Simulation summary

Crystal, Space group, Case, Functional, Calculated minimum direct band gap [eV], lab value
moganite (SiO2), C2/c, +3% uniaxial strain along [100], HSE06, 7.848, "unstrained SiO2 (P42/mnm): optical gap = 8.75 eV (single crystal, 290 K, optical absorption threshold)"